Calculated properties

hexagonal SrAuAs (P-6m2), (0001) biaxial strain, ε = -2.4% by DFT-PBEsol -> volume 23.6 Å³/atom
D019 V3Sn (P63/mmc), -0.5% biaxial strain in the (0001) plane by DFT-r2SCAN -> volume 15.3 Å³/atom; vs experimental value: unstrained V3Sn (P63/mmc): volume 15.99 Å³/atom (diffraction)
monoclinic RbCrS2 (C2/c) by PET-OMat-S (machine-learned potential) (remark: doubtful: it relaxed to a cell whose proportions differ from the given one's by over 8%) -> volume 27.4 Å³/atom
tetragonal Y3Ta2N5O2 (I4/mmm), at 15 GPa by DFT-PBEsol -> volume 12.3 Å³/atom
monoclinic Ag3Al5 (Cm), (001) biaxial strain, ε = -1% by DFT-PBEsol -> volume 16.1 Å³/atom
Y3Fe3Sn (Cmcm) by MACE-MPA-0 (machine-learned potential) -> volume 20.9 Å³/atom
trigonal ordered Ga0.5Al0.5P (P3m1) by GFN1-xTB (tight binding) -> volume 21.9 Å³/atom
rhombohedral B2PAs (R3m), (10-10) biaxial strain, ε = +1.2% by MACE-MPA-0 (machine-learned potential) -> volume 12.9 Å³/atom
hexagonal Zr6CrAs2 (P-62m), at 10 GPa by SevenNet-0 (machine-learned potential) -> volume 18.7 Å³/atom
Mg2MnCl6 (C2/m), spins alternating (001) planes by rev-vdW-DF2 -> volume 22.1 Å³/atom
CdHgZn2S4 (I-42m), -1% uniaxial strain along [001] by DFT-HSE06 -> volume 22.7 Å³/atom
orthorhombic FrRbMnF5 (Pmmm) by r2SCAN+rVV10 -> volume 20.1 Å³/atom